trigonal InTe₂ (#164); rev-vdW-DF2; bulk modulus 45 GPa
trigonal GaIn₃N₃As (#156); r²SCAN; bulk modulus 108 GPa
trigonal Mo₂CrNbN₄ (#164); MACE-MPA-0 (machine-learned potential); bulk modulus 385 GPa
Sn6NO (R-3), on the lattice of V6NO; PET-OMat-S (machine-learned potential); bulk modulus 421 GPa
tetragonal MnPt₃Ni₄ (#123); PET-OMat-S (machine-learned potential) (remark: not the ground state); bulk modulus 191 GPa
La12CoAuIn4 (P-62m); PET-OMat-S (machine-learned potential); bulk modulus 37 GPa
PtZr2S3Se3 (R3); MACE-MPA-0+D3(BJ) (machine-learned potential); bulk modulus 36 GPa
tetragonal MgZrZn (#129); GGA-PBEsol; bulk modulus 70 GPa
tetragonal ScPt₆Ag (#123); SevenNet-l3i5 (machine-learned potential); bulk modulus 200 GPa
cubic PtCo₂ (#227); BEEF-vdW; bulk modulus 198 GPa
rhombohedral BaRuF₆ (#166); SevenNet-0 (machine-learned potential); bulk modulus 45 GPa
RbMg4Sb3 (P4/mmm); AM05; bulk modulus 21 GPa
K2PdH3Cl (Amm2); GGA-PBEsol; bulk modulus 12 GPa
monoclinic Y₆SiGe₅ (#5); SevenNet-l3i5 (machine-learned potential); bulk modulus 80 GPa
TlGa2 (I4/mmm); GGA-PBEsol; bulk modulus 47 GPa
trigonal ZrTi₄Se₁₀ (#164); r2SCAN+D3(BJ); bulk modulus 36 GPa
tetragonal Ta₂VMo₅ (#139); PET-MAD-S 1.6 (machine-learned potential); bulk modulus 176 GPa
cubic ZrIr₇ (#225); LDA; bulk modulus 358 GPa
Cu7Ag (Fm-3m), on the lattice of Pd7Ag; LDA; bulk modulus 48 GPa
TaMnGa (I4mm); GGA-PBEsol; bulk modulus 169 GPa
monoclinic PoSe₂ (#12); rVV10; bulk modulus 35 GPa
tetragonal Y₂MnZn₄Ga₃ (#115); GGA-PBEsol; bulk modulus 87 GPa
Sc5Sb4Se (I4/m), on the lattice of Sc5Sb4Te; GGA-PBEsol; bulk modulus 63 GPa
tetragonal IrPd (#141), keeping the IrNi lattice; GGA-PBEsol; bulk modulus 595 GPa
orthorhombic Sc₅Ir₆Al (#71); GGA-PBEsol; bulk modulus 193 GPa
cubic Y₄P₃Bi (#221); SOGGA11; bulk modulus 72 GPa
orthorhombic ZrNbZn₆ (#65), Cmmm configuration; MACE-MPA-0 (machine-learned potential); bulk modulus 143 GPa
tetragonal CaTaNbCo₃ (#139); PET-OMat-S (machine-learned potential); bulk modulus 113 GPa
WC-type molybdenum mononitride; r²SCAN; bulk modulus 370 GPa; vs expt.: MoN (hexagonal delta, P63mc): bulk modulus = 335 GPa (powder, synchrotron XRD in diamond-anvil cell)
IrSnS4 (P2/m); r2SCAN+D3(BJ); bulk modulus 61 GPa
monoclinic Hf₂Nb₂Si₃ (#12); PET-MAD-S 1.6 (machine-learned potential); bulk modulus 143 GPa
tetragonal Na₂BrI (#123); GGA-PBEsol; bulk modulus 19 GPa